delafossite LaCuO$_2$ (R$\bar{3}$m) by HSE06 hybrid DFT -> atomic volume 18.1 Å³ per atom [experimental value: volume 18.10 Å³/atom (diffraction)]
ZrNiSb (Pnma), pair: Ni Sb by a learned potential -> minimum MLIP antisite pair formation energy (cells relaxed with the MLIP, not with DFT) 3.04 eV, energy above the parent crystal of the most favorable other chemical ordering, from a machine-learning interatomic potential in cells optimized by it and not by DFT (smallest cells, or any if clearly below the parent) 67 meV per atom